DFT results

Within DFT-r2SCAN, Ti5Si3 (I4/mcm) is found to have a mean atomic volume of 15 Å³ per atom. In experiments on Ti5Si3 (P63/mcm), the volume is 15.57 Å³/atom (diffraction).

tetragonal Heusler Pt2MnGa was studied in DFT-PBE, where its mean atomic volume equals 15 Å³ per atom.